Calculated properties

According to PBEsol+SOC, a sheet of AlGa3P2Br2 has a calculated band gap of 0.00 eV.
At the GGA-PBEsol level, Ti2WSi3Ge3 (space group C2) shows a calculated band gap of 0.00 eV.
At the r²SCAN level, the (11-20) facet of BeZn2S3 (space group P3m1) (7.3 Å film) shows a calculated band gap of 3.56 eV.
When Sb2SeTe2 (alloy, R-3m) is measured, the band gap is 0.24 eV (300 K, infrared transmission). According to HSE06@PBE, Sb2SeTe2 (space group R3m) has a calculated band gap of 0.23 eV.